trigonal InGaSTe (space group P-3m1, #164), biaxially strained by -0.5% in the (0001) plane
functional: rVV10
mean atomic volume: 29.1 Å3/atom

orthorhombic GaAl2N3 (space group Immm, #71), (010) biaxial strain, ε∥ = +1.5%, ε⊥ = 0
functional: G0W0+BSE
refractive index n at 589 nm with electron-hole interaction: 2.408
measured: GaAl2N3 (alloy, P63mc): refractive index 2.174 (film, in the basal plane, prism coupling at 632.8 nm)

tetragonal BaMg4Pb2Si (space group P4/mmm, #123)
functional: r²SCAN+SOC
mean atomic volume: 27.0 Å3/atom

triclinic Hf2SnS5Te (space group P1, #1)
functional: r²SCAN+D3(BJ)
ΔEf: -1.27 eV per atom

CaZn2SO6 (space group R-3)
functional: r²SCAN+D3(BJ)
ΔEf: -1.70 eV per atom

monoclinic TiZr3SeTe7 (space group Pm, #6)
functional: r²SCAN+D3(BJ)
ΔEf: -1.05 eV per atom

trigonal Mg3Pd4Al2 (space group P-3m1, #164)
functional: PBEsol
resistivity ρ at 300 K: 8.8 μΩ cm

monoclinic MgCdZnSeS2 (space group C2, #5)
functional: PBEsol
static dielectric constant ε0: 8.9

monoclinic Mg4TaNbN6 (space group Cm, #8)
functional: PBEsol
static dielectric constant ε0: 10.5

triclinic AsPO2F2 (space group P1, #1)
functional: SevenNet-0+D3(BJ) (machine-learned potential)
mean atomic volume: 16.0 Å3/atom

tetragonal MgIr2Ga (space group P4/mmm, #123)
functional: PBEsol
theoretical VBM–CBM gap: 0.00 eV

rhombohedral Sr2AuP (space group R3m, #160)
functional: LDA
remark: doubtful: it includes the strain energy of another functional's geometry
relative energy E_rel (reference: Fm-3m structure): 115.6 meV/atom

tetragonal CoCu8 (space group I4/mmm, #139)
functional: HISS
mean atomic volume: 12.1 Å3/atom

orthorhombic Ca2ThS4 (space group Cmmm, #65), under uniaxial strain of -1.5% in the [001] direction
functional: r²SCAN+D3(BJ)-ATM
theoretical min. direct gap: 2.969 eV

rhombohedral Na2LiRhCl6 (space group R3, #146), +1.6% axial strain along [0001] at fixed cross-section
functional: HSE06
theoretical min. direct gap: 3.736 eV

ZrTi2Pt3Si3 (space group P3m1), -2% biaxial strain in the (0001) plane
functional: r²SCAN
cell parameter a: 4.117 Å
cell parameter along the c axis: 10.51 Å
theoretical density: 9.214 g/cm3
mean nearest-neighbour distance: 2.530 Å
minimum distance from Zr to its nearest neighbors: 2.596 Å
maximum first-shell Zr–neighbour separation r_max: 2.684 Å